First-principles data

cesium thallium iodide CsTlI2 in R3m by PET-MAD-S 1.6 (machine-learned potential) (remark: without LO-TO splitting) → highest zone-center phonon frequency 69 cm-1
TeP2O6F2 in P-3 by r2SCAN+D3(BJ) (remark: without LO-TO splitting) → highest zone-center phonon frequency 1069 cm-1
Ca2HN in P-3m1 by PET-MAD-S 1.6 (machine-learned potential) (remark: without LO-TO splitting) → highest zone-center phonon frequency 756 cm-1
yttrium sulfide Y2S3 in Fddd, cell parameters taken from Sc2S3 by r2SCAN (remark: without LO-TO splitting) → highest zone-center phonon frequency 410 cm-1
scandium indium aluminum nitride Sc3InAlN5 in Imm2 by PET-OMAD-S (machine-learned potential) (remark: without LO-TO splitting) → highest zone-center phonon frequency 675 cm-1
intermetallic AgNi2Ga in P4/mmm, cell parameters taken from PdNi2Ga by PBEsol (remark: without LO-TO splitting) → highest zone-center phonon frequency 271 cm-1
intermetallic Zr5Hg in P4/mmm by MACE-MPA-0 (machine-learned potential) (remark: without LO-TO splitting) → highest zone-center phonon frequency 152 cm-1
barium osmium bismuth oxide Ba2OsBiO6 in R-3, under 1.5 GPa pressure by r2SCAN (remark: not the ground state; without LO-TO splitting) → highest zone-center phonon frequency 743 cm-1
intermetallic HfZr3Pt2 in P4mm by HSE06 (remark: without LO-TO splitting) → highest zone-center phonon frequency 233 cm-1
Cd2Sn2As2BiSb in C2, at 2 GPa by SevenNet-l3i5+D3(BJ) (machine-learned potential) (remark: doubtful: it relaxed to a cell whose proportions differ from the given one's by over 8%; without LO-TO splitting) → highest zone-center phonon frequency 210 cm-1
ZnLaNi2As2 in P-3m1 by SevenNet-0 (machine-learned potential) (remark: without LO-TO splitting) → highest zone-center phonon frequency 212 cm-1
C4CdN4PbS4 in C2 by SevenNet-l3i5 (machine-learned potential) (remark: without LO-TO splitting) → highest zone-center phonon frequency 2023 cm-1
SO2Cl2 in Fdd2, at 2 GPa by r2SCAN+D3(BJ) (remark: without LO-TO splitting) → highest zone-center phonon frequency 1427 cm-1
intermetallic TiZrMo4 in F-43m by HSE06 (remark: without LO-TO splitting) → highest zone-center phonon frequency 346 cm-1
barium lithium zinc germanide Ba4LiZn3Ge4 in I-42m by PET-OMat-S (machine-learned potential) (remark: without LO-TO splitting) → highest zone-center phonon frequency 347 cm-1
intermetallic CoAu5 in Cmmm by SevenNet-l3i5 (machine-learned potential) (remark: not the ground state; doubtful: it relaxed to a cell whose proportions differ from the given one's by over 8%; without LO-TO splitting) → highest zone-center phonon frequency 147 cm-1
yttrium scandium gallium nitride YScGa2N4 in P4mm, cell parameters taken from YScIn2N4 by MACE-MPA-0 (machine-learned potential) (remark: without LO-TO splitting) → highest zone-center phonon frequency 599 cm-1
RbLiSnCl6 in P312, +1.6% biaxial strain in the (0001) plane, other dimensions held by PBEsol (remark: without LO-TO splitting) → highest zone-center phonon frequency 309 cm-1
intermetallic Ta2VMoGa2 in P-4m2, cell parameters taken from Hf2VMoGa2 by HSE06 (remark: without LO-TO splitting) → highest zone-center phonon frequency 280 cm-1
lead cadmium sulfide Pb4CdS5 in I4/m by PBEsol (remark: without LO-TO splitting) → highest zone-center phonon frequency 227 cm-1
AlBCu2S4 in I-4 by PBEsol (remark: without LO-TO splitting) → highest zone-center phonon frequency 619 cm-1
sodium tantalum niobium oxide Na2TaNbO6 in Imm2 by r2SCAN (remark: without LO-TO splitting) → highest zone-center phonon frequency 967 cm-1
intermetallic RuCu3Al4 in Cmmm by HSE06 (remark: without LO-TO splitting) → highest zone-center phonon frequency 385 cm-1
Cs4Cu4SeTe3 in Cm, [100] axis strained uniaxially by -3% by r2SCAN (remark: without LO-TO splitting) → highest zone-center phonon frequency 304 cm-1
CuPt4 in I4/m, +1.6% biaxial strain in the (001) plane by HSE06 (remark: without LO-TO splitting) → highest zone-center phonon frequency 183 cm-1
Ga6P5As in Pmm2 by r2SCAN (remark: without LO-TO splitting) → highest zone-center phonon frequency 390 cm-1
strontium magnesium hydride SrMg2H6 in P4/mmm, under 16 GPa pressure by MACE-MPA-0 (machine-learned potential) (remark: without LO-TO splitting) → highest zone-center phonon frequency 2324 cm-1
cadmium mercury zinc sulfide CdHg3ZnS5 in R3m by PBEsol (remark: without LO-TO splitting) → highest zone-center phonon frequency 318 cm-1
GeSi3 in P-4m2, under 1 GPa pressure by r2SCAN (remark: without LO-TO splitting) → highest zone-center phonon frequency 501 cm-1; vs measured: Si0.75Ge0.25 (diamond-type random alloy, Fd-3m): highest zone-centre phonon 502 cm⁻¹ (film, 300 K, Raman scattering)
intermetallic MgTi2Cr in P4/mmm, cell parameters taken from MgTi2Mo by HSE06 (remark: without LO-TO splitting) → highest zone-center phonon frequency 330 cm-1
intermetallic Ti2MoGa in P4/mmm by r2SCAN (remark: without LO-TO splitting) → highest zone-center phonon frequency 294 cm-1
Li2CdSiSe4 in I-4 by PBEsol (remark: without LO-TO splitting) → highest zone-center phonon frequency 407 cm-1